Within PBEsol, Ta2ZrSi2C5 (P3m1) (lattice fixed to that of Ta2TiSi2C5) is found to have a density of electronic states g(E) within roughly 0.2 eV on either side of the Fermi level of 0.371 states/eV per atom. RhAg4 (I4/m) ([001] axis strained uniaxially by -1.2%) was studied in BLYP, where its density of electronic states g(E) within roughly 0.2 eV on either side of the Fermi level equals 0.503 states/eV per atom, its strain energy equals 0.295 meV/atom and its applied uniaxial stress (σ > 0 for tension) equals -0.446 GPa. Within HSE06, WFe5 (P-62m) is found to have a density of electronic states g(E) within roughly 0.2 eV on either side of the Fermi level of 0.698 states/eV per atom, a polycrystalline shear modulus in the Voigt-Reuss-Hill approximation of 167.7 GPa, an E_Hill of 430.5 GPa, an elastic constant C11 of 553.5 GPa, an elastic constant C12 of 263.3 GPa and an elastic constant C13 of 181.6 GPa. Within r²SCAN, ZrV2TaN4 (P2/m) is found to have a density of electronic states g(E) within roughly 0.2 eV on either side of the Fermi level of 0.627 states/eV per atom, a DOS spin polarization near E_F of 52.61 % and a largest atomic spin magnetic moment of 1.850 Bohr magnetons. Within TASK, TiNb4 (R-3m) is found to have a density of electronic states g(E) within roughly 0.2 eV on either side of the Fermi level of 1.306 states/eV per atom. YZr3 (P63/mmc) was studied in r²SCAN, where its density of electronic states g(E) within roughly 0.2 eV on either side of the Fermi level equals 0.821 states/eV per atom. Within HSE06, SnGe4C (I-4m2) (under biaxial strain of +1.5% in the (001) plane, other dimensions fixed) (remark: doubtful: the average over energy may be far from the value at the Fermi level itself, and can even change the other way) is found to have a density of electronic states g(E) within roughly 0.2 eV on either side of the Fermi level of 0.080 states/eV per atom. Within optB86b-vdW, MoWSi4 (Cmmm) (lattice fixed to that of MoWGe4) is found to have a density of electronic states g(E) within roughly 0.2 eV on either side of the Fermi level of 0.135 states/eV per atom. Within rev-vdW-DF2, Sc2As (P-62m) (remark: doubtful: the average over energy may be far from the value at the Fermi level itself, and can even change the other way) is found to have a density of electronic states g(E) within roughly 0.2 eV on either side of the Fermi level of 1.252 states/eV per atom. Ti4AuGaC2 (P-6m2) was studied in BEEF-vdW (remark: doubtful: the average over energy may be far from the value at the Fermi level itself, and can even change the other way), where its density of electronic states g(E) within roughly 0.2 eV on either side of the Fermi level equals 0.664 states/eV per atom. Ti2WSi6 (C222) was studied in HSE06, where its density of electronic states g(E) within roughly 0.2 eV on either side of the Fermi level equals 0.216 states/eV per atom. L10 FePt (P4/mmm) ([100] axis strained uniaxially by +3%) was studied in r²SCAN, where its density of electronic states g(E) within roughly 0.2 eV on either side of the Fermi level equals 0.658 states/eV per atom, its mean Fermi velocity ⟨v_F⟩ equals 4.886 10⁵ m/s, its DOS spin polarization near E_F equals -62.21 %, its largest atomic spin magnetic moment equals 3.328 Bohr magnetons and its applied uniaxial stress (σ > 0 for tension) equals 6.912 GPa. Experiment gives FePt (P4/mmm) an ordered moment of 2.8 μB (for Fe, by neutron diffraction, on a bulk sample). Within HSEsol, Eu2Fe4AsP3 (Amm2) (remark: doubtful) is found to have a density of electronic states g(E) within roughly 0.2 eV on either side of the Fermi level of 0.280 states/eV per atom. Within PBEsol, Zr2TiC3 (Immm) is found to have a density of electronic states g(E) within roughly 0.2 eV on either side of the Fermi level of 0.155 states/eV per atom, an unscreened plasma energy averaged over polarisation directions of 3.216 eV and a ρ × λ (directional average) of 29.23 10⁻¹⁶ Ω m². Pb4GeSn3 (Cmm2) ([001] axis strained uniaxially by +3.6%) was studied in HSE06, where its density of electronic states g(E) within roughly 0.2 eV on either side of the Fermi level equals 0.134 states/eV per atom, its strain energy equals 4.841 meV/atom and its applied uniaxial stress (σ > 0 for tension) equals 1.177 GPa. NiCu2Al (I4/mmm) was studied in r2SCAN+rVV10, where its density of electronic states g(E) within roughly 0.2 eV on either side of the Fermi level equals 0.400 states/eV per atom and its mean Fermi velocity ⟨v_F⟩ equals 7.381 10⁵ m/s.